A Cu atom occupying a Zn lattice site in ordered Mg₀.₂₅Zn₀.₇₅O (P4̄3m) (1/12 substitution) was studied in DFT (PBE), where its lattice constant a equals 4.616 angstrom, its ⟨d_NN⟩ (dopant site, 4-fold coordination) equals 2.009 angstrom and its relative change in volume per atom equals -0.265 %. A neutral missing As atom in wurtzite aluminum arsenide (P6₃mc) (Al-rich case, periodic cell with 72 atoms) was studied in DFT (PBEsol) (remark: doubtful), where its E_f equals 2.95 eV. Within DFT (PBE), the (100) surface plane of NbPSe (Immm) (thickness t = 5.1 Å) is found to have an electronic DOS in a window of about ±0.2 eV centered on the Fermi energy of 0.681 states/eV per atom. Within PET-OMat-S (machine-learned potential), η-Ni₃Ti is found to have a V/N of 11.7 Å3/atom. As measured, Ni3Ti (P63/mmc) has a volume of 11.67 Å³/atom (diffraction). Within WC, ScGa3O6 (R3) is found to have an effective mass of electrons of 0.31 m₀. Within DFT (PBE), a neutral As vacancy in SrCo2As2 (I4/mmm) (25-atom cell, from the pure elements) (remark: doubtful: it includes the strain energy of another functional's geometry) is found to have an E_f of 2.70 eV. Within r2SCAN+D3(BJ)-ATM, WNbTaS₆ (Cm) (remark: doubtful: it includes the strain energy of another functional's geometry) is found to have a formation energy from the elements of -1.19 eV/atom. The (101̄0) surface plane of NbSiC₂ (P6₃mc) (thickness t = 11.0 Å) was studied in DFT-LDA, where its avg. NN distance r_NN equals 1.897 angstrom, its z_max − z_min of the slab's atomic positions equals 10.47 angstrom and its shortest interatomic contact equals 1.771 angstrom. Within DFT (PBE), a Ga atom occupying a Sb lattice site in TiSb₂ (titanium diantimonide) (I4/mcm) (1/16 substitution) is found to have an electronic DOS in a window of about ±0.4 eV centered on the Fermi energy of 0.454 states/eV per atom. Within DFT (PBEsol), the (001) surface of ZrNbP (Pnma) (8.2 Å film) is found to have an electronic DOS in a window of about ±0.2 eV centered on the Fermi energy of 0.582 states/eV per atom. BiSbSe₂Te (R3m) was studied in PBEsol+D3(BJ), where its formation energy from the elements equals -0.23 eV/atom. CuCo (P6̄m2) was studied in optB86b-vdW (remark: doubtful: it includes the strain energy of another functional's geometry), where its formation energy from the elements equals 0.16 eV/atom. The (100) surface plane of HInO₂ (Pmn2₁) (thickness t = 6.7 Å) was studied in DFT (PBE), where its electron affinity (EA) equals 5.08 eV. A sheet of TlGaSSe was studied in rVV10 (remark: doubtful), where its electron affinity (EA) equals 5.06 eV. The (100) surface plane of tetragonal hafnium oxide (thickness t = 3.6 Å) was studied in PBE0@PBE, where its calculated band gap equals 6.31 eV. Experiment gives bulk HfO2 (phase not stated) a band gap of 5.55 eV. Within SevenNet-l3i5+D3(BJ) (machine-learned potential), a neutral missing O atom (site 3 of 3) in TiSi₂O₆ (C2) (pure-element reservoirs, 36-atom supercell) is found to have an E_f of 5.63 eV.